IrAl2 in P-62m by HSE03 -> density of states within about 0.2 eV of the Fermi level 0.197 states/eV per atom
filled β-cristobalite-type TaCsN$_2$ by HSE06 hybrid DFT -> density 6.482 g/cm³, mean distance to the nearest neighbour 2.363 Å, lattice constant a 8.882 Å, mean distance from the Ta site to its 4 nearest neighbours 1.923 Å [experiment: a = 8.779 Å (293 K, powder X-ray diffraction)]
AgPt in Pmmn by GGA-PBEsol -> density of states within about 0.2 eV of the Fermi level 0.433 states/eV per atom, mean Fermi velocity 7.200 10⁵ m/s, Drude plasma energy (mean over directions) 6.809 eV, resistivity times mean free path, ρλ (mean over directions) 8.687 10⁻¹⁶ Ω m²
SrTaN2 in R-3m, on the lattice of CaTaN2 by GGA-PBEsol -> resistivity times mean free path, ρλ (in the basal plane) 9.973 10⁻¹⁶ Ω m², resistivity times mean free path, ρλ (along c) 13.56 10⁻¹⁶ Ω m²
KHI$_2$ in I4/mcm, +3% biaxial strain in the (001) plane, other dimensions held by DD-r2SCANH -> calculated band gap 6.0 eV
Zn$_4$NiRh$_2$ in I4/mmm by HISS -> volume 14 Å³ per atom
Ru$_4$MoY$_3$ in P4/mmm by HSE06 hybrid DFT -> calculated band gap 0.0 eV
Ga$_3$CdIn$_2$Zn$_2$Sr$_2$ in C2 by r2SCAN meta-GGA -> energy of formation -0.4 eV per atom
Al$_3$As$_3$Si$_3$SeS$_2$ in P31m by DD-RSH-CAM -> calculated band gap 2.1 eV
Al$_2$GaInSb$_4$ in Amm2 by r2SCAN meta-GGA -> volume 31 Å³ per atom
GaAgSr$_2$ in Fm-3m by DFT-LDA -> lowest optical phonon at the zone centre (negative if imaginary) 64.65 cm⁻¹
Al$_5$As$_2$Sb$_3$ in Imm2 by HSE06 hybrid DFT -> calculated smallest direct gap 1.399 eV
Te$_2$Se in R3m, +2.4% biaxial strain in the (0001) plane, other dimensions held by evGW@r2SCAN -> calculated band gap 0.5 eV
Cs3ScF6 in I4/m by GGA-PBEsol -> static permittivity 11
CdZnMg$_2$Li$_4$As$_4$ in I-42m by r2SCAN meta-GGA -> mean electron mass 0.13 electron masses
Au$_3$Ru in Pm-3m by r2SCAN meta-GGA -> density 17.37 g/cm³, mean distance to the nearest neighbour 2.860 Å, lattice constant a 4.045 Å, mean distance from the Au site to its 12 nearest neighbours 2.860 Å
WNb$_2$B$_6$ in R-3m by rSCAN -> density of states within about 0.2 eV of the Fermi level 0.395 states/eV per atom
MgBa$_2$Se$_2$Cl$_2$ in I4/mmm by r2SCAN+rVV10+SOC -> hole mass (harmonic mean over directions) 0.686 m_e
YLiTe$_2$ in I4$_1$/amd by HSE06 hybrid DFT -> density 5.077 g/cm³, mean distance to the nearest neighbour 3.049 Å, lattice constant a 6.098 Å, lattice constant c 12.35 Å, mean distance from the Te site to its 6 nearest neighbours 3.062 Å
HfMg$_2$O$_4$ in C2/m, -2.25% biaxial strain in the (100) plane by GGA-PBEsol (remark: without LO-TO splitting) -> top optical phonon 739 cm⁻¹
NbTaCN in P-6m2 by MS1 -> volume 11 Å³ per atom
Sn2HfSiO8 in C2/m by r2SCAN meta-GGA -> bulk modulus 229 GPa
AgCu$_3$InMg in R3m by optB86b-vdW -> calculated band gap 0.0 eV
CuRu$_2$Mo in I4/mmm by GGA-PBEsol -> volume 13 Å³ per atom
Al$_5$Cu in C2/m by GGA-PBEsol -> lowest optical phonon at the zone centre (negative if imaginary) 102.2 cm⁻¹, electron-phonon coupling constant λ 0.472, electrons' mean free path at 300 K 12.44 nm
Cd$_4$STe$_3$ in Pmn2$_1$ by GGA-PBEsol -> highest zone-centre vibration of the computed cell 261.5 cm⁻¹, hole mass (harmonic mean over directions) 0.200 m_e
KSeBiS in Cm by MACE-MPA-0 (machine-learned potential) (remark: doubtful: the cell is unstable against strain in DFT) -> bulk modulus 11 GPa
Sn$_4$Re in I4/mmm by GGA-PBEsol -> density 8.940 g/cm³, mean distance to the nearest neighbour 2.747 Å, lattice constant a 4.488 Å, lattice constant c 12.19 Å, mean distance from the Re site to its 8 nearest neighbours 2.747 Å
Zr$_4$CN$_3$ in Pmmm by GGA-PBEsol -> volume 12 Å³ per atom
ZrMo2N in P4/nmm by HSE06 hybrid DFT -> calculated band gap 0.0 eV
LaYAuZn in P4mm by HSE06 hybrid DFT -> bulk modulus 63 GPa
GaScN$_2$ in Amm2 by HSE06 hybrid DFT -> calculated smallest direct gap 1.990 eV